First-principles data

Cu2SiO4 (I-42m) | SevenNet-l3i5 (machine-learned potential) (remark: not the ground state) | volume: 11.8 Å3/atom
Cd4HgSSe4 (R3m), at 4 GPa | PBEsol | volume: 26.0 Å3/atom
FeCoPtNi (Pmmm), +0.75% uniaxial strain along [010] | EAM (force field) | volume: 11.7 Å3/atom
Nb2O5 (I4/mmm) | SevenNet-0 (machine-learned potential) | volume: 19.7 Å3/atom [measured: Nb2O5 (C2/c): volume 11.91 Å³/atom (diffraction)]
Ba2BiTaO6 (P4/mmm) | PBEsol | volume: 15.8 Å3/atom
Mg4GeBr4 (P-43m) | PBE+D3(BJ) | volume: 29.2 Å3/atom
ordered Sn0.1Si0.4Ge0.5 (Cm) | PBEsol | volume: 22.5 Å3/atom
LaAu (Cmcm) | r2SCAN | volume: 27.7 Å3/atom